DFT results

| Formula | Symmetry | Case | Method | Remark | Result | measured |
|---|---|---|---|---|---|---|
| HfTiZr2O8 | Fmm2 | Nb substituting for Zr, 1 in 4 | LAK | - | total magnetic moment per cell 1 μB; maximum site-projected spin moment 0.710 μB | - |
| Ge2Si3 | Cm | neutral Li interstitial, 30-atom cell, Si-rich | LDA | doubtful: it includes the strain energy of another functional's geometry | formation energy E_f 0.0 eV | - |
| Ga2SeS | P-6m2, no. 187 | neutral Ga vacancy (next to 1 Ga and 3 S), 32-site supercell | PBE+D3(BJ) | doubtful | total magnetic moment per cell 0.165 μB; maximum site-projected spin moment 0.015 μB | - |
| Mo3ReSe8 | Pmm2, no. 25 | Ti substitutional on Mo (site 1 of 3), 1 out of 6 | PBE+D3(BJ) | - | mean density of states in a window of roughly ±0.4 eV centred on EF 0.443 states/eV per atom | - |
| MgZn7O8 | Pm, no. 6 | - | PBE+D3(BJ) | - | calculated max. energy gap near EF 0.942 eV; calculated gap between the highest occupied and lowest unoccupied levels 0.942 eV | - |
| SnSSe | P2/m | P substituting for Se, 1 in 8 | r²SCAN+rVV10 | - | calculated max. energy gap near EF 0.587 eV; calculated gap between the highest occupied and lowest unoccupied levels 0.290 eV | SnSSe (alloy, P-3m1): band gap = 1.59 eV (nanostructure, diffuse reflectance) |
| Hf2ZrCN2 | P3m1, no. 156 | neutral Hf-on-Zr antisite, 24-site supercell | r2SCAN | - | mean density of states in a window of roughly ±0.4 eV centred on EF 0.272 states/eV per atom | - |
| WSiO4 (110) | I4_1md, no. 109 | film thickness 8.7 Å | RPBE | - | calculated Eg (direct) 0.402 eV | - |
| Zr2Ge2SeS | P4mm | - | LDA | doubtful | mean density of states in a window of roughly ±0.4 eV centred on EF 0.199 states/eV per atom | - |
| PbSnPCl | R3m, no. 160 | S substitutional on P, 1 out of 7 | SevenNet-l3i5 (machine-learned potential) | - | energy of substitution -0.7 eV | - |
| LiIr | P-6m2, no. 187 | Pt substitutional on Ir, 1 out of 18 | PBEsol | - | lattice parameter along the a axis 2.641 Å; c-axis lattice parameter 4.355 Å; average distance from the dopant site to its 12 nearest neighbors 2.657 Å; relative change in volume per atom 0.092 % | - |
| rhombohedral Bi | R-3m, no. 166 | - | PBEsol+SOC | doubtful | mean density of states in a window of roughly ±0.2 eV centred on EF 0.071 states/eV per atom | - |
| BiSb3S2Te4 | Cm | (010) surface, 8.3 Å film | PBE | - | E_vac − E_CBM 3.9 eV | - |
| AlB2-type CrB2 | - | - | RPBE | - | net magnetization 0.3 μB per atom | - |
| WSTe | R3m, no. 160 | two-dimensional crystal, 1-layer | HSEsol | doubtful | ionization potential (IP) 6.2 eV | - |
| 2H-VS2 | P63/mmc | sheet, 2 layers | LDA | - | calculated band-gap energy 0.0 eV | - |
| Sn2SiGeO8 | P1, no. 1 | - | PBE | doubtful: it includes the strain energy of another functional's geometry | ΔEf -1.7 eV per atom | - |
| FeS | P4/nmm, no. 129 | - | LDA | - | mean density of states in a window of roughly ±0.2 eV centred on EF 0.547 states/eV per atom; average electron speed at the Fermi level 3.001 10⁵ m/s | - |
| karelianite (V2O3) | - | (0001) facet, film thickness 4.7 Å | optB88-vdW | - | calculated band-gap energy 0.0 eV | bulk V2O3 (monoclinic, antiferromagnetic insulator, C2/c): band gap = 0.75 eV (single crystal, optical conductivity) |
| hcp Pd (0001) | - | film thickness 18.5 Å | PBE | - | mean nearest-neighbour distance 2.768 Å; film thickness t from the outermost nuclear positions 16.19 Å; separation of the closest pair of atoms 2.768 Å | - |
| Sn2GeSi7C2 | Cm | - | PET-OMat-S (machine-learned potential) | - | atomic volume 19 Å3/atom | - |
| Mo2SSe3 | P2/m | sheet, 2 layers | PBE+D3(BJ) | - | E_vac − E_CBM 4.2 eV | - |
| scheelite-type CaZnF4 (001) | - | film thickness 8.2 Å | HSE06@PBE | - | ionization potential (IP) 10.3 eV | - |
| WMoS3Se | P3m1 | Ta substituting for Mo, 1 in 4 | PET-OMat-S (machine-learned potential) | doubtful: it includes the strain energy of another functional's geometry | energy of substitution -0.6 eV | - |
| LuAuSn | F-43m | (110) surface, 4.6 Å film | r²SCAN+D3(BJ) | - | calculated band-gap energy 0.3 eV | - |
| NaSr3SbO6 | R-3c, no. 167 | - | PBE+D4 | - | atomic volume 15 Å3/atom | - |
| TaAl | R-3m | (10-10) surface, 6.7 Å film | EAM (force field) | - | surface formation energy 1.4 J/m2 | - |
| CsKNaScF6 | Pmmm, no. 47 | - | PBE | doubtful | CBM effective mass 4.42 m0 | - |
| β-cristobalite SiO2 | I-42d | (110) surface, 7.1 Å film | PBE0@PBE | - | calculated band-gap energy 6.4 eV | bulk SiO2 (P3221): optical gap = 9.65 eV (low-loss EELS onset) |
| Li2TaNbO6 | R-3, no. 148 | - | RPBE | doubtful: it includes the strain energy of another functional's geometry | mixing enthalpy with respect to R-3c LiNbO3 and R-3c LiTaO3 -0.471 meV/atom | - |
| Mo2CoS4 (010) | C2/m, no. 12 | film thickness 8.0 Å | PBE | - | mean density of states in a window of roughly ±0.2 eV centred on EF 0.643 states/eV per atom | - |
| HfNbC2 | P3m1, no. 156 | N substitutional on C, 1 out of 18 | optB88-vdW | - | mean density of states in a window of roughly ±0.4 eV centred on EF 0.421 states/eV per atom | - |